With r2SCAN, we obtain for Li2NaSb (P6_3mc) a highest zone-centre vibration of the computed cell of 350.1 cm⁻¹.
With r2SCAN, we obtain for a 2D sheet of S2W an electron affinity of 3.8 eV.
With PBE+D3(BJ), we obtain for a 2D sheet of Sb2Se3 (Pnma) (2 layers thick) a mean distance to the nearest neighbour of 2.675 Å, a height between the outermost atoms of 11.22 Å and a mean spacing of the layers of 5.961 Å.
With HSE06, we obtain for a neutral Si vacancy (site 2 of 2) in P2Si (Pbam) (48-atom simulation cell) (remark: doubtful: the moment doesn't fit the electron count, so bands are partly filled on this k-mesh) a calculated widest gap near the Fermi level of 0.511 eV, a calculated gap between filled and empty levels of 0.000 eV, a net spin moment of the cell of 1 μB and a largest spin moment on one atom of 0.131 μB. In experiments on undoped P2Si (Pbam), the optical gap is 1.89 eV (300 K, optical absorption).
With PBE+D3(BJ), we obtain for MoO11TaVW (R3m) a formation energy of -2.2 eV per atom.
With HSE06@PBE, we obtain for CGeO2Pt2(010) (Pc) (10.8 Å slab) an ionization potential of 6.6 eV.
With PET-OMat-S+D3(BJ) (machine-learned potential), we obtain for a neutral S vacancy in HfSSe (P3m1) (27-atom cell, from the pure elements) a formation energy of 3.8 eV.
With PBEsol, we obtain for Pt(001) (4.0 Å slab) a work function of 5.8 eV. Measurements on Pt (Fm-3m) find a work function of 5.32 eV (Richardson plot, thermionic emission).
Calculations on In substituting for Sn in SnPbGe2 (Pmm2) (25% In) with PW91 yield a density of states within about 0.4 eV of the Fermi level of 0.236 states/eV per atom.
Calculations on trirutile MgO6Ta2(001) (13.8 Å slab) with PBEsol yield an electron affinity of 4.8 eV.
With LDA, we obtain for a 2D sheet of BN (P-6m2) (2 layers thick) a calculated band gap of 4.3 eV. As measured, BN (P-6m2) has an optical gap of 5.83 eV (film, 1 layer, UV-vis absorption).
With PBEsol, we obtain for Si(001) (C2/m) (17.3 Å layer with hydrogen surface passivation) a calculated smallest direct gap of 0.914 eV. Measurements on bulk Si (Fd-3m) find a smallest direct gap of 3.4 eV (298 K, at Γ).
Calculations on a (0001) film of Sb (about 15 Å thick, with Sn for the outermost Sb) with PBEsol yield a mean distance to the nearest neighbour of 2.928 Å, a height between the outermost atoms of 12.76 Å and a distance from a replaced site to the nearest atom of the rest of the film of 2.904 Å.
Calculations on InP(110) (10.5 Å slab) with HSE06@PBE yield an electron affinity of 3.9 eV. As measured, it has an electron affinity of 4.38 eV (single crystal, (110) face, photoelectric threshold minus gap).
With LDA, we obtain for a Cu-on-Zn substitution (site 6 of 6) in 18R-SZn (5.56% Cu-doped) (remark: doubtful) a net spin moment of the cell of 0.034 μB and a largest spin moment on one atom of 0.010 μB.
With PBE, we obtain for a (010) film of Ni4GeSi (about 10 Å thick (on the ordered crystal's own axes), with Sn for the outermost Ge) a density of states within about 0.2 eV of the Fermi level of 0.628 states/eV per atom.
With PBE, we obtain for As4GaIn3(11-20) (R3m) (8.6 Å slab) an ionization potential of 4.9 eV.
Calculations on O4Sn3Zn (I4mm) with PBE+D3(BJ) (remark: doubtful: the cell is unstable against strain in DFT) yield an elastic constant C11 of 162.3 GPa, an elastic constant C12 of -0.89 GPa, an elastic constant C13 of 9.56 GPa, an elastic constant C33 of 35.58 GPa and an elastic constant C44 of 5.32 GPa.
Calculations on In2SSe (P6_3mc) with LDA yield a mean electron effective mass of 0.08 electron masses.
With PBE, we obtain for a neutral interstitial H atom in K2NbO6Ta (P4/mmm) (30-atom supercell, referenced to the pure elements) a formation energy of 0.7 eV.
With MACE-MPA-0 (machine-learned potential), we obtain for the (010) surface of V2HfTa2C5 (Imm2) (8.8 Å film) a surface energy of 1.8 J/m².
Calculations on a Cl-on-Br substitution in Br4CsK3 (Im-3m) (1-in-16 replacement) with HSE06@PBE yield a calculated widest gap near the Fermi level of 4.943 eV and a calculated gap between filled and empty levels of 4.943 eV.
With PBEsol, we obtain for a neutral H interstitial in CrSi (P213) (32-atom cell) a density of states within about 0.4 eV of the Fermi level of 0.960 states/eV per atom and a largest spin moment on one atom of 0.000 μB.
With PET-MAD-S 1.6 (machine-learned potential), we obtain for the (11-20) surface of AgCuAl (P3m1) (4.2 Å film) a surface energy of 1.3 J/m².
Calculations on Al4AsP3O16 (I-4) with HSE06@PBE yield a calculated band gap of 7.0 eV.
Calculations on Al2CoPt (P2_1) with PBEsol yield a lattice constant a of 4.713 Å, a lattice constant b of 4.748 Å, a lattice constant c of 4.724 Å, a density of 9.675 g/cm³, a mean distance to the nearest neighbour of 2.431 Å and a β of the conventional cell of 90.51 °.
With MACE-MPA-0 (machine-learned potential), we obtain for In2N5Sc3(110) (C2/m) (9.1 Å slab) a surface energy of 1.9 J/m².
With PBEsol, we obtain for Ge2Si4W3(100) (C2/m) (6.0 Å slab) a mean distance to the nearest neighbour of 2.425 Å, a distance between the film's outermost nuclei of 5.378 Å and a shortest distance between two atoms of 2.326 Å.
With TPSS, we obtain for a neutral As-on-Nb antisite (site 1 of 2) in NbMoAs2 (P-3m1) (32-atom cell, from the pure elements) (remark: doubtful: it includes the strain energy of another functional's geometry) a formation energy of 3.4 eV.
Calculations on a film with its surfaces parallel to the (10-10) planes of AlAs (roughly 14 Å in thickness, outermost As sites occupied by Sb) with PBEsol+D3 yield an ionization potential of 4.5 eV.
Calculations on InGaTe2 (R-3m) with r2SCAN yield a lattice constant a of 4.312 Å and a lattice constant c of 20.73 Å.
With r2SCAN, we obtain for an As-on-Se substitution (next to 1 Hg and 3 Mg) in HgMg3S2Se2 (P3m1) (25% As-doped) a lattice constant a of 4.116 Å, a lattice constant c of 13.75 Å, a mean distance from the doped site to its 4 nearest neighbours of 2.617 Å and a change in volume per atom of -0.036 %.